Calculated properties

With isotropic Eliashberg theory in PBEsol, we obtain for SrPtN (P42/mmc) an isotropic Eliashberg T_c of 0.0 K.

With isotropic Eliashberg theory in PBEsol, we obtain for BaMoOsP2 (I-4m2) an isotropic Eliashberg T_c of 2.0 K.

When SrPtAs (P63/mmc) is measured, the superconducting temperature is 2.4 K (by magnetisation, on a polycrystal). With isotropic Eliashberg theory in PBEsol, we obtain for SrPtAs (P63/mmc) an isotropic Eliashberg T_c of 4.2 K.

With isotropic Eliashberg theory in r2SCAN, we obtain for CuGaAl (F-43m) an isotropic Eliashberg T_c of 0.0 K.

Calculations on delta′-Ti2N with isotropic Eliashberg theory in PBEsol yield an isotropic Eliashberg T_c of 0.0 K.

With isotropic Eliashberg theory in PBEsol, we obtain for Lu2PdPt (Fm-3m) an isotropic Eliashberg T_c of 0.0 K.

With isotropic Eliashberg theory in PBEsol, we obtain for Ca2SnGe2 (P4/mbm) an isotropic Eliashberg T_c of 0.8 K.

Calculations on LiNb2S4 (P-3m1) with isotropic Eliashberg theory in PBEsol yield an isotropic Eliashberg T_c of 1.4 K.

Calculations on LaPd5 (P6/mmm) with isotropic Eliashberg theory in PBEsol yield an isotropic Eliashberg T_c of 1.0 K.

Calculations on Nb4Hg (I4/mmm) with isotropic Eliashberg theory in PBEsol yield an isotropic Eliashberg T_c of 7.7 K.

With isotropic Eliashberg theory in PBEsol, we obtain for SrGa7 (P4/mmm) an isotropic Eliashberg T_c of 0.4 K.

With isotropic Eliashberg theory in r2SCAN, we obtain for ErB2C2 (P4/mbm) an isotropic Eliashberg T_c of 3.2 K.

With isotropic Eliashberg theory in r2SCAN, we obtain for Th2Re3Al (P63/mmc) an isotropic Eliashberg T_c of 2.7 K.

With isotropic Eliashberg theory in PBEsol, we obtain for HfTiMo (P3m1) an isotropic Eliashberg T_c of 4.8 K.

Calculations on NaCa3N (P63/mmc) with isotropic Eliashberg theory in PBEsol yield an isotropic Eliashberg T_c of 0.0 K.

Calculations on RuRhAs2 (Pmn21) with isotropic Eliashberg theory in r2SCAN yield an isotropic Eliashberg T_c of 1.0 K.

With isotropic Eliashberg theory in PBEsol, we obtain for AcAu5In (I-4m2) an isotropic Eliashberg T_c of 0.5 K.

Calculations on Sc2N (R-3m) with isotropic Eliashberg theory in PBEsol yield an isotropic Eliashberg T_c of 0.0 K.

With isotropic Eliashberg theory in PBEsol, we obtain for Ta2NbRu (Fm-3m) an isotropic Eliashberg T_c of 0.0 K.

Experimentally, Ti0.25Tc0.75 (alloy, bcc, Im-3m) has a superconducting temperature of 5.1 K (polycrystal, as-cast, inductive). With isotropic Eliashberg theory in PBEsol, we obtain for TiTc3 (Fm-3m) an isotropic Eliashberg T_c of 11.6 K.

With isotropic Eliashberg theory in PBEsol, we obtain for Ba2AgS2Br2 (I4/mmm) an isotropic Eliashberg T_c of 0.0 K.

Calculations on Ti5ON4 (R-3m) with isotropic Eliashberg theory in r2SCAN yield an isotropic Eliashberg T_c of 24.7 K.

Calculations on LaScS2 (R-3m) with isotropic Eliashberg theory in r2SCAN yield an isotropic Eliashberg T_c of 0.5 K.

Calculations on Cd6In5 (P4/mmm) with isotropic Eliashberg theory in PBEsol yield an isotropic Eliashberg T_c of 2.1 K.